DFT results

1. Ca4InAuN2 (Amm2): WC DOS within ~0.4 eV of EF 0.320 states/eV per atom, formation energy referenced to the P21/m phases of Ca₂AuN and Ca₂InN 23.73 meV atom⁻¹
2. Zr₂AlN MAX phase, neutral N-site vacancy, 32-atom host supercell: GGA-PBEsol DOS within ~0.4 eV of EF 0.501 states/eV per atom
3. Pt₃Pd₃GeSi₂ (Amm2, No. 38): r²SCAN DOS within ~0.4 eV of EF 0.206 states/eV per atom
4. beta-strontium disilicide (I4₁/amd, No. 141), Ba atom occupying a Sr lattice site, substitution level 1/10: rSCAN DOS within ~0.4 eV of EF 0.290 states/eV per atom
5. TiCoPt2Al2 (Amm2): GGA-PBE DOS within ~0.4 eV of EF 0.674 states/eV per atom, spin polarisation of the electronic states near the Fermi level 1.70 %, maximum local spin moment 0.155 μ_B
6. InGa₂SbBi₂ (P3m1, No. 156), neutral Sb-site vacancy, 24-atom host supercell: r²SCAN DOS within ~0.4 eV of EF 0.217 states/eV per atom
7. P (Cmce), As substituting for P, 1 in 24: PBE+D3(BJ) DOS within ~0.4 eV of EF 0.075 states/eV per atom
8. Si₂CGe (R3m, No. 160), P atom occupying a C lattice site, substitution level 1/7: GGA-PBEsol DOS within ~0.4 eV of EF 0.227 states/eV per atom
9. NbWS₂Se₂ (P-6m2, No. 187), neutral W-site vacancy, 24-atom host supercell: LDA DOS within ~0.4 eV of EF 0.748 states/eV per atom
10. Cr5Te5S3 (Cm): GGA-PBEsol DOS within ~0.4 eV of EF 0.397 states/eV per atom, spin polarisation of the electronic states near the Fermi level 65.69 %
11. triiron nitride (Fe₃N) (P6₃22, No. 182): optB88-vdW DOS within ~0.4 eV of EF 0.881 states/eV per atom, spin polarisation of the electronic states near the Fermi level -37.53 %, maximum local spin moment 1.959 μ_B; vs lab value: ordered moment 2 μB (powder, for Fe, SQUID magnetometry)
12. Z phase (NbCrN), Mn atom occupying a Cr lattice site, substitution level 1/8: r²SCAN (remark: doubtful) DOS within ~0.4 eV of EF 0.397 states/eV per atom